First-principles data

[r2SCAN] rubidium tin iodide (RbSnI3) (space group No. 62): volume = 45 Å³/atom; vs observed: volume 41.84 Å³/atom (diffraction)
[r2SCAN] Na2NiS2 (space group No. 72): calculated band gap = 0.4 eV
[r2SCAN+rVV10] AsCaNa (space group No. 216): volume = 27 Å³/atom
[PBE] InO6Sr2Ta (space group No. 14): energy of formation = -2.7 eV/atom
[r2SCAN] Li2ZnF4 (space group Fd-3m): density = 3.65 g/cm³, energy above competing phases = 24 meV/atom, cohesive energy = 4.06 eV/atom
[evGW0] zircon-type hafnium orthosilicate: calculated band gap = 8.6 eV; vs observed: HfSiO4 (amorphous): band gap 6.0 eV
[PBE] Au2La2Pb (space group No. 127): density = 10.54 g/cm³, energy above competing phases = -29 meV/atom, cohesive energy = 4.31 eV/atom, states at Fermi level = 0.62 per eV per atom
[r2SCAN] CNU2 (space group No. 166): density = 13.74 g/cm³, energy above competing phases = 15 meV/atom, cohesive energy = 6.71 eV/atom, states at Fermi level = 0.91 per eV per atom
[r2SCAN+rVV10] potassium hexafluoroyttrate (K3YF6) (space group No. 225): net moment = 0.0 μB/atom
[r2SCAN] AsV2 (space group No. 59), spin polarization neglected: volume = 14 Å³/atom
[r2SCAN] NbOs2 (space group No. 194): calculated band gap = 0.0 eV; vs observed: NbOs2 (phase not stated): band gap 0 eV (a metal, no gap)
[r2SCAN] Cs2PtAs2 (space group Pnma): density = 5.64 g/cm³, energy above competing phases = -29 meV/atom, cohesive energy = 3.21 eV/atom
[r2SCAN] EuF6Mg2 (space group No. 123): energy of formation = -3.9 eV/atom
[r2SCAN] Ge2SiV6 (space group No. 189): net moment = 0.2 μB/atom
[DD-r2SCANH with spin-orbit coupling] MgP2Sn (space group No. 122): calculated band gap = 2.4 eV
[r2SCAN] ScRhPt2 (space group P4/mmm): volume = 15 Å³/atom
[r2SCAN] MgMnZn4 (space group No. 216): largest atomic moment = 4.12 μB, magnetisation = 0.00 T, size of the spin polarisation at Fermi level = 0.0 %, lead of parallel spins over the best other order = -83 meV per magnetic atom
[r2SCAN] Ag2MgO4 (space group No. 2): net moment = 0.0 μB/atom
[r2SCAN, from the elastic constants] Th2Pt5In4 (space group R3m): longitudinal sound speed of a polycrystal = 3.72 km/s, shear sound speed of a polycrystal = 1.71 km/s, Debye temperature from the elastic constants = 205 K
[r2SCAN] MoN2W2 (space group No. 166): energy of formation = -0.4 eV/atom
[HSE06] Cs2S4Zn3 (space group No. 15): calculated band gap = 3.2 eV
[HSE06] MnTcO3 (space group R-3): volume = 11 Å³/atom
[HSE06] AsMnTe (space group No. 14): calculated band gap = 0.0 eV
[PBE] CaPtSi3 (space group No. 107): net moment = 0.0 μB/atom
[PBE0] CdF6Pb2 (space group No. 189): calculated band gap = 4.8 eV
[r2SCAN] Si(BO3)Cl (space group P-1): electronic permittivity = 2.26
[r2SCAN+rVV10] Cs6Fe4O7Se2 (space group No. 164): calculated least direct gap = 2.32 eV
[r2SCAN+rVV10] I12Sn5 (space group No. 149): net moment = 0.0 μB/atom
[HSEsol] RbLiMg2Bi2 (space group P4/nmm): net moment = 0.0 μB/atom
[r2SCAN+D4] Lu(OH)Br2 (space group P21/m): energy of formation = -2.1 eV/atom
[r2SCAN] Co5Pt (space group P-62m): energy of formation = 0.0 eV/atom
[r2SCAN+U+rVV10] KFeCl4 (space group P-1): calculated band gap = 2.5 eV